Simulation summary

Calculations on KO3I [P21/m] with PET-MAD-S 1.6 (machine-learned potential) yield a mean atomic volume of 19 Å^3/atom. Measurements on KO3I (P1) find a volume of 17.78 Å³/atom (diffraction).

Calculations on V2GeO6 [C2/m] (ferromagnetic) with DFT (PBEsol) yield a mean atomic volume of 10 Å^3/atom.

With SevenNet-l3i5 (machine-learned potential), we obtain for zincblende cadmium sulfide [F-43m] a mean atomic volume of 26 Å^3/atom. Measurements on it find a volume of 24.81 Å³/atom (diffraction).

Calculations on CO2 [R-3c] with BLYP+D3 yield a mean atomic volume of 13 Å^3/atom. Experimentally, CO2 (Pa-3) has a volume of 14.82 Å³/atom (150 K, diffraction).

Calculations on Mo2WSe6 [P-6m2] (biaxially strained by +1.5% in the (0001) plane) with r2SCAN+D3(BJ) yield a mean atomic volume of 22 Å^3/atom.

With GFN1-xTB (tight binding), we obtain for HgPb5Se6 [C2/m] (biaxially strained by -0.75% in the (001) plane) a mean atomic volume of 25 Å^3/atom.

Calculations on In5P2Bi2Sb [C2] (+1.5% biaxial strain in the (001) plane) with SG4 yield a mean atomic volume of 32 Å^3/atom.

Calculations on NaNbO3 [P4mm] with WC yield a mean atomic volume of 12 Å^3/atom. Experimentally, NaNbO3 (Pbcm) has a volume of 11.92 Å³/atom (diffraction).

With DFT (PBEsol), we obtain for thallium(I) telluride (Tl2Te) [P-3m1] (biaxially strained by +4.5% in the (0001) plane) (remark: doubtful: it relaxed to a cell whose proportions differ from the given one's by over 8%) a mean atomic volume of 34 Å^3/atom. Experiment gives unstrained Tl2Te (C2/c) a volume of 32.68 Å³/atom (293 K, diffraction).

Calculations on Ti5CuNi2 [P4/mmm] with r2SCAN+rVV10 yield a mean atomic volume of 14 Å^3/atom.

Calculations on Pt3Ta [Pm-3m] (biaxially strained by -2% in the (110) plane) with DFT (PBEsol) yield a mean atomic volume of 15 Å^3/atom. When unstrained Pt3Ta (Pmmn) is measured, the volume is 15.39 Å³/atom (diffraction).

With DFT (PBEsol), we obtain for Lu2AuCu [Pmc21] a mean atomic volume of 21 Å^3/atom.

Calculations on Ga7AlN8 [Cm] (at 6 GPa) with r2SCAN meta-GGA yield a mean atomic volume of 11 Å^3/atom.

Calculations on Sr2HfSbO6 [P21/c] with r2SCAN meta-GGA yield a mean atomic volume of 14 Å^3/atom.

Calculations on MgV2O5 [Cmcm] (-1.2% uniaxial strain along [001]) with r2SCAN meta-GGA yield a mean atomic volume of 13 Å^3/atom.

With HSE06+D3, we obtain for ScBr2I [C2/m] a mean atomic volume of 35 Å^3/atom.